DFT results

We ran DFT (PBEsol) on a neutral Ru-on-Mg antisite in MgTaRuCo (F-43m) (32-atom cell) and found that its mean radial displacement of the defect's first coordination shell (positive outward) is 0.013 Å and its largest host-atom relaxation distance is 0.039 Å.
When a substitutional selenium impurity at the chlorine site (4-fold site) in MgH<sub>2</sub>OCl<sub>2</sub> (Pnma) (doped with 12.5% selenium) is calculated with DD-RSH-CAM (remark: doubtful), the calculated largest gap near E<sub>F</sub> is 3.401 eV, the total spin magnetic moment of the cell is 0.333 μ_B and the largest local magnetic moment (spin contribution) is 0.205 μ_B.
When the (101) surface of La<sub>2</sub>Hf<sub>2</sub>O<sub>5</sub>Se<sub>2</sub> (I4/mmm) (8.0 Å slab) is calculated with r2SCAN+rVV10, the surface formation energy is 1.12 J/m².
When Sc<sub>2</sub>In<sub>2</sub>GaN<sub>5</sub> (R3m) is calculated with r2SCAN meta-GGA, the cell parameter a is 3.204 Å and the lattice constant c is 38.94 Å.
We ran DFT (PBEsol) on the (0001) surface of Pd3AuBi6Sb2 (R-3) (11.9 Å film) and found that its electron work function is 4.21 eV.
When a substitutional lead impurity at the indium site in damiaoite (PtIn<sub>2</sub>) (1 out of 16) is calculated with DFT (PBEsol), the ΔE<sub>sub</sub> is 0.61 eV.
We ran r2SCAN meta-GGA on LiBaBiI6 (P312) (remark: doubtful) and found that its hole conductivity effective mass (directional harmonic mean) is 2.285 m0.
When Mn3N2 (I4/mmm) is calculated with vdW-DF2, the density of electronic states g(E) within roughly 0.4 eV on either side of the Fermi level is 0.673 states/eV per atom and the largest local magnetic moment (spin contribution) is 2.531 μ_B. Experimentally, Mn3N2 (I4/mmm) has an ordered moment of 3.4 μB (for Mn, 11 K, neutron powder diffraction).